Nb4GaSiN2 (P-6m2) was studied in PET-OMat-S (machine-learned potential) (remark: without LO-TO splitting), where its highest-frequency Γ mode without LO–TO splitting equals 516 cm-1.
Within PBEsol, monoclinic In3PAsSb (Cm) (remark: without LO-TO splitting) is found to have a highest-frequency Γ mode without LO–TO splitting of 303 cm-1.
MgLaAg2 (R-3m) was studied in PBEsol (remark: without LO-TO splitting), where its highest-frequency Γ mode without LO–TO splitting equals 233 cm-1.
Within PBEsol, orthorhombic CGe2Si5 (Pmm2) (remark: without LO-TO splitting) is found to have a highest-frequency Γ mode without LO–TO splitting of 552 cm-1.
Within PET-OMat-S+D3(BJ) (machine-learned potential), trigonal BiSeCl (P3m1) (remark: without LO-TO splitting) is found to have a highest-frequency Γ mode without LO–TO splitting of 192 cm-1.
cristobalite-type BAsO4 (biaxially strained by +1.2% in the (110) plane) was studied in PET-MAD-S 1.6 (machine-learned potential) (remark: without LO-TO splitting), where its highest-frequency Γ mode without LO–TO splitting equals 965 cm-1.
rhombohedral Sn2ScSbS5 (R3m) was studied in r2SCAN+rVV10 (remark: without LO-TO splitting), where its highest-frequency Γ mode without LO–TO splitting equals 344 cm-1.
trigonal MgCrTeO6 (P312) was studied in PBEsol (remark: without LO-TO splitting), where its highest-frequency Γ mode without LO–TO splitting equals 660 cm-1.
cubic PtGe (P213) was studied in SevenNet-0 (machine-learned potential) (remark: without LO-TO splitting), where its highest-frequency Γ mode without LO–TO splitting equals 167 cm-1.
Within PBEsol, tetragonal BiNbO4 (I41/a) (remark: without LO-TO splitting) is found to have a highest-frequency Γ mode without LO–TO splitting of 769 cm-1. Experimentally, BiNbO4 (Pnna) has a highest zone-centre phonon of 894 cm⁻¹ (powder, Raman scattering at room temperature).
hexagonal Al5C3N (P63mc) (-1% uniaxial strain parallel to [11-20]) was studied in PBEsol (remark: without LO-TO splitting), where its highest-frequency Γ mode without LO–TO splitting equals 864 cm-1. In experiments on unstrained Al5C3N (P63mc), the highest zone-centre phonon is 855 cm⁻¹ (powder, Raman backscattering).
CdO (I4/m) (+1.2% uniaxial strain along [100]) was studied in PBEsol (remark: without LO-TO splitting), where its highest-frequency Γ mode without LO–TO splitting equals 540 cm-1. Experiment gives unstrained CdO (rocksalt, Fm-3m) a highest zone-centre phonon of 262 cm⁻¹ (infrared measurements).
Within MACE-MPA-0 (machine-learned potential), Ru3RhSn8 (P422) (+2% biaxial strain in the (100) plane) (remark: without LO-TO splitting) is found to have a highest-frequency Γ mode without LO–TO splitting of 162 cm-1.
trigonal GaWCN (P3m1) was studied in PBEsol (remark: without LO-TO splitting), where its highest-frequency Γ mode without LO–TO splitting equals 717 cm-1.
Ba2LaTaO6 (R-3) was studied in r²SCAN (remark: without LO-TO splitting), where its highest-frequency Γ mode without LO–TO splitting equals 785 cm-1.
orthorhombic WPdPt (Cmcm) (biaxially strained by +3.6% in the (100) plane) was studied in r²SCAN (remark: without LO-TO splitting), where its highest-frequency Γ mode without LO–TO splitting equals 196 cm-1.
Within r²SCAN, AcLuS3 (Cmcm) (on the lattice of AcLuSe3) (remark: without LO-TO splitting) is found to have a highest-frequency Γ mode without LO–TO splitting of 287 cm-1.
trigonal LaCu2InO4 (P-3m1) (biaxially strained by -3% in the (0001) plane) was studied in SevenNet-0 (machine-learned potential) (remark: without LO-TO splitting), where its highest-frequency Γ mode without LO–TO splitting equals 757 cm-1.
hexagonal ordered Cs0.5Rb0.5LaO2 (P-6m2) was studied in PET-OMat-S+D3(BJ) (machine-learned potential) (remark: without LO-TO splitting), where its highest-frequency Γ mode without LO–TO splitting equals 427 cm-1.
cubic Tl4AsBi3 (P-43m) was studied in HSE06 (remark: without LO-TO splitting), where its highest-frequency Γ mode without LO–TO splitting equals 158 cm-1.
Within PBEsol, PbGeSi3 (R3m) (remark: without LO-TO splitting) is found to have a highest-frequency Γ mode without LO–TO splitting of 446 cm-1.
monoclinic LaAgSe2 (P2/m) was studied in PET-OMat-S (machine-learned potential) (remark: without LO-TO splitting), where its highest-frequency Γ mode without LO–TO splitting equals 170 cm-1.
Within PBEsol, orthorhombic Ga2AlP3 (Cmc21) (remark: without LO-TO splitting) is found to have a highest-frequency Γ mode without LO–TO splitting of 432 cm-1.
triclinic InPS2Se2 (P1) was studied in PET-MAD-S 1.6 (machine-learned potential) (remark: without LO-TO splitting), where its highest-frequency Γ mode without LO–TO splitting equals 519 cm-1.
Within r²SCAN, CuAlSTe (I212121) (remark: without LO-TO splitting) is found to have a highest-frequency Γ mode without LO–TO splitting of 389 cm-1.
Within rVV10, trigonal ZrPt2S2Te4 (P3m1) (biaxially strained by +0.75% in the (0001) plane) (remark: without LO-TO splitting) is found to have a highest-frequency Γ mode without LO–TO splitting of 272 cm-1.
In2S (P-3m1) was studied in HSE06 (remark: without LO-TO splitting), where its highest-frequency Γ mode without LO–TO splitting equals 126 cm-1.
Within SevenNet-l3i5 (machine-learned potential), In3AlAs2Sb2 (Cmm2) (+1% uniaxial strain along [010], other dimensions held) (remark: without LO-TO splitting) is found to have a highest-frequency Γ mode without LO–TO splitting of 305 cm-1.
tetragonal LaMo2Si2C (P4/mmm) (+0.8% uniaxial strain parallel to [110]) was studied in PET-OMAD-S (machine-learned potential) (remark: without LO-TO splitting), where its highest-frequency Γ mode without LO–TO splitting equals 576 cm-1.
Within SevenNet-l3i5 (machine-learned potential), TaIrRhNi (Pmmm) (remark: without LO-TO splitting) is found to have a highest-frequency Γ mode without LO–TO splitting of 217 cm-1.
Within PET-OMAD-S (machine-learned potential), trigonal ZrVMo (P3m1) (at the lattice parameters of ZrNbMo) (remark: without LO-TO splitting) is found to have a highest-frequency Γ mode without LO–TO splitting of 208 cm-1.
monoclinic ordered Y3Al0.5Ga0.5Se2 (C2/m) was studied in PBEsol (remark: without LO-TO splitting), where its highest-frequency Γ mode without LO–TO splitting equals 297 cm-1.